Computed values

When CoSn(SO4)2 [P-1, triclinic] is calculated with r2SCAN+U, the total magnetic moment per atom is 0.00 Bohr magnetons per atom. When Cs2TlVF6 [R-3m, rhombohedral] is calculated with r2SCAN+U, the total magnetic moment per atom is 0.20 Bohr magnetons per atom. We ran r2SCAN+U+rVV10 on MnSn2F6 [C2/c] and found that its total magnetic moment per atom is 0.56 Bohr magnetons per atom. When Ca2LaRuO6 [Pc, monoclinic] is calculated with r2SCAN, the total magnetic moment per atom is 0.00 Bohr magnetons per atom. When EuHg2 [P6/mmm, hexagonal] is calculated with r2SCAN, the total magnetic moment per atom is 0.00 Bohr magnetons per atom. When CuNi2O4 [Fd-3m] is calculated with r2SCAN, the total magnetic moment per atom is 0.14 Bohr magnetons per atom. When perovskite potassium nickel trifluoride [Pm-3m, cubic] is calculated with r2SCAN+U, the total magnetic moment per atom is 0.00 Bohr magnetons per atom. We ran r2SCAN on BiCuF6 [R-3] and found that its total magnetic moment per atom is 0.00 Bohr magnetons per atom. When InW3O9 [P6mm, hexagonal] is calculated with r2SCAN+U, the total magnetic moment per atom is 0.03 Bohr magnetons per atom. When CuMnGeS4 [Imma, orthorhombic] is calculated with r2SCAN, the total magnetic moment per atom is 0.49 Bohr magnetons per atom. We ran r2SCAN+U+rVV10 on NH4V(NH3)O(PO4) [P21, monoclinic] and found that its total magnetic moment per atom is 0.06 Bohr magnetons per atom. We ran r2SCAN+rVV10 on NbVS5 [P21/m, monoclinic] and found that its total magnetic moment per atom is 0.22 Bohr magnetons per atom. We ran r2SCAN on BaCuO2(O2) [P-1, triclinic] and found that its total magnetic moment per atom is 0.00 Bohr magnetons per atom. We ran r2SCAN+U on Ba2MoO4 [Immm, orthorhombic] and found that its total magnetic moment per atom is 0.00 Bohr magnetons per atom. When Cu4NiSi2S7 [P1, triclinic] is calculated with r2SCAN, the total magnetic moment per atom is 0.00 Bohr magnetons per atom. We ran r2SCAN on MnCr2S4 (manganese thiochromite) [C2/m, monoclinic] and found that its total magnetic moment per atom is 0.00 Bohr magnetons per atom. In the lab, MnCr2S4 (Fd-3m) shows a saturation moment per atom of 0.1757 μB (single crystal, 1.8 K, SQUID magnetometry). When CaCoOS [P63mc] is calculated with r2SCAN, the total magnetic moment per atom is 0.00 Bohr magnetons per atom. When PdVF6 [P-1] is calculated with r2SCAN+U, the total magnetic moment per atom is 0.00 Bohr magnetons per atom. When CuSeO4·H2O [P-1] is calculated with r2SCAN, the total magnetic moment per atom is 0.00 Bohr magnetons per atom. We ran r2SCAN+U on AgNiF3 [Cmcm, orthorhombic] and found that its total magnetic moment per atom is 0.00 Bohr magnetons per atom. When GdBi2O4Cl [P4/mmm, tetragonal] is calculated with r2SCAN, the total magnetic moment per atom is 0.00 Bohr magnetons per atom. When CaNiF4 [C2/c, monoclinic] is calculated with r2SCAN+U, the total magnetic moment per atom is 0.00 Bohr magnetons per atom. When PdGaF6 [P-1] is calculated with r2SCAN, the total magnetic moment per atom is 0.00 Bohr magnetons per atom. We ran r2SCAN+U on RbAg2FeV2O8 [P-3, trigonal] and found that its total magnetic moment per atom is 0.00 Bohr magnetons per atom. We ran r2SCAN on BaEu2PtO5 [P-4b2, tetragonal] and found that its total magnetic moment per atom is 1.33 Bohr magnetons per atom. When pyrochlore Cd2Ru2O7 is calculated with r2SCAN, the total magnetic moment per atom is 0.00 Bohr magnetons per atom. We ran r2SCAN on rhombohedral gadolinium oxyfluoride and found that its total magnetic moment per atom is 0.00 Bohr magnetons per atom. We ran r2SCAN on KCr3S5 [C2/m, monoclinic] and found that its total magnetic moment per atom is 0.00 Bohr magnetons per atom. We ran r2SCAN+U on ZnNi2O4 [I41/a] and found that its total magnetic moment per atom is 0.29 Bohr magnetons per atom. We ran r2SCAN+U on In2CrF6 [P-1, triclinic] and found that its total magnetic moment per atom is 0.00 Bohr magnetons per atom. We ran r2SCAN+U on Ba3FeO5 [Pnma, orthorhombic] and found that its total magnetic moment per atom is 0.00 Bohr magnetons per atom. We ran r2SCAN+rVV10 on Y6CoBr10 [P-1, triclinic] and found that its total magnetic moment per atom is 0.00 Bohr magnetons per atom.